Calculated properties

formula	symmetry	system	functional	remark	result	experimental value
Ir1 Sb3	No. 204	-	r2SCAN+rVV10	-	cohesive energy 4.38 eV per atom	-
beta-FeB	Pnma	-	B3LYP	-	bulk modulus 142 GPa	bulk modulus 248 GPa (powder, X-ray diffraction in a diamond anvil cell to 24 GPa)
SrB6	Pm-3m	-	r2SCANh	-	lattice constant a 4.185 Å	a = 4.19 Å (cubic hexaboride)
sylvanite AgAuTe4	-	-	LAK	without LO-TO splitting	top optical phonon 168 cm⁻¹	highest zone-centre phonon 158 cm⁻¹ (300 K, polarized Raman)
Sr3Cu2Sc2O5S2	I4/mmm	on the r2SCAN structure	TASK	-	computed band gap 3.1 eV	band gap 3.11 eV (powder, diffuse reflectance)
C15 YAl2	-	-	LDA	-	volume 19 Å³ per atom	-
kotoite-type Mg3(BO3)2	-	-	r2SCAN+rVV10	-	static permittivity 7	static permittivity 7.2 (ceramic, at 16 GHz)
Nb1 Se3	No. 11	-	PBE	-	volume 24 Å³ per atom	volume 21.39 Å³/atom (diffraction)
chalcopyrite AgInS2	No. 122	single point on the r2SCAN geometry	r2SCAN with spin-orbit coupling	-	computed band gap 0.8 eV	band gap 1.87 eV (300 K)
catangasite (Ca3Ga3TaSi2O14)	-	-	vdW-DF-cx	-	isotropic shear modulus 38.3 GPa; isotropic Young's modulus 103 GPa; isotropic Poisson's ratio 0.341; elastic constant C11 152 GPa; elastic constant C12 75.9 GPa; elastic constant C13 77.2 GPa	C11 156.3 GPa (impedance and pulse-echo), C12 83.15 GPa (4.2 K, ultrasonic pulse-echo), C13 77.6 GPa (296 K, at constant electric field)
Gd1 Pt1	No. 62	-	r2SCAN	-	lattice constant a 7.170 Å; lattice constant b 4.497 Å; lattice constant c 5.604 Å	a = 7.088, b = 4.499, c = 5.591 Å (polycrystal, diffraction, on the paper's own axes)
alpha-Co2SiO4	-	-	r2SCAN	-	energy of formation -1.9 eV per atom	formation enthalpy -353 kcal/mol, or -2.19 eV/atom (single crystal, 298 K)
Bi2 O2 Se1	No. 139	-	revPBE	of the electrons alone, at long wavelengths	refractive index 3.55; birefringence 0.495	-
chalcopyrite AgFeSe2	-	-	r2SCAN+D4	-	computed least direct gap 0.95 eV	-
Ba1 Er2 O5 Zn1	No. 62	-	r2SCAN	-	volume 13 Å³ per atom	volume 13.70 Å³/atom (diffraction)
LiCrGe2O6 pyroxene	-	-	r2SCAN+rVV10	-	bulk modulus 115 GPa	-
K2 O5 Si2	No. 9	-	B3LYP	it relaxed far from the starting structure	computed least direct gap 6.26 eV	-
Hf1 Rh1	No. 221	-	optB88-vdW	-	energy of formation -0.9 eV per atom	formation enthalpy -191.6 kJ/mol (experimental value quoted from Topor and Kleppa)
Fe5 O12 Tb3	No. 230	-	rVV10	4f moments left out	net moment 0.2 μB per atom	saturation moment per atom 0.91 μB (garnet, saturation moment at 0 K)
Bi1 O12 P3 Pb3	No. 9	-	HSE06+D3	-	computed band gap 5.2 eV	-
BaZnOS	Cmcm	-	RPBE	-	volume 21 Å³ per atom	volume 19.47 Å³/atom (240 K, diffraction)
O1 Se1 Th1	No. 129	-	revTPSS	-	volume 19 Å³ per atom	volume 18.88 Å³/atom (100 K, diffraction)
Ga1 Sb1	-	at the r2SCAN+rVV10 geometry	AFQMC	-	cohesive energy 3.11 eV per atom	cohesive energy 2.99 eV per atom (enthalpy of atomisation)
orthorhombic Co2Si	-	-	vdW-DF2	-	energy of formation -0.2 eV per atom	formation enthalpy -123 kJ/mol (give or take 0.021, at 298 K, by Knudsen effusion mass spectrometry)